| formula | symmetry | case | method | remark | result | lab value |
|---|---|---|---|---|---|---|
| monoclinic HfTiO4 (hafnium titanium oxide) | P2_1 | - | PBEsol | - | electron band mass 1.91 m_0 | - |
| MgO | Fm-3m | -1.5% uniaxial strain along [110] | PBE | without LO-TO splitting | top zone-centre optical mode 395 cm⁻¹ | unstrained MgO (rocksalt, Fm-3m): highest zone-centre phonon 396.5 cm⁻¹ (single crystal, 295 K, infrared reflectance) |
| monoclinic Co1 Ge1 Pt3 Si3 | Pm | - | revPBE | - | electronic DOS in a window of about ±0.2 eV centered on the Fermi energy 0.305 states/eV per atom | - |
| trigonal CdHgS2 (cadmium mercury sulfide) | P3m1 | - | Stillinger-Weber (force field) | - | V/N 25.0 Å^3/atom | - |
| tetragonal Ba8 H2 O1 P4 | I4/mmm | using the Ba8As4OH2 cell parameters | HSE06 | - | calculated E_gap 1.31 eV | - |
| tetragonal Cl1 I2 La2 N1 | P-4m2 | - | SevenNet-l3i5 (machine-learned potential) | without LO-TO splitting | top zone-centre optical mode 295 cm⁻¹ | - |
| trigonal Cd5HgZn2Se8 (cadmium mercury zinc selenide) | P3m1 | uniaxial [0001] strain of -2% | PBE | doubtful: the gap is so narrow that the bands may be inverted | mh* (harmonic average over directions) 0.124 m_0 | - |
| KI | Fm-3m | - | RPBE | - | mh* (harmonic average over directions) 1.341 m_0 | - |
| monoclinic LaTaO4 (lanthanum tantalum oxide) | P2/c | - | TPSS | - | electron band mass 1.62 m_0 | - |
| cubic LiI (lithium iodide) | Fm-3m | - | GW (G0W0 from PBE) | - | calculated minimum direct energy gap 6.127 eV | optical gap 5.94 eV (lowest exciton peak) |
| orthorhombic B1 Cs1 Fe1 O3 | P2_12_12_1 | - | r2SCAN | - | magnetic moment 0.00 μB per atom | - |
| monoclinic GaAlO3 | C2/m | +5.4% shear strain between [010] and [001] | PBEsol | - | average nearest-neighbor distance 1.804 angstrom; d_min(Ga–first shell) 1.915 angstrom; largest Ga–ligand distance in the first coordination shell 2.153 angstrom | - |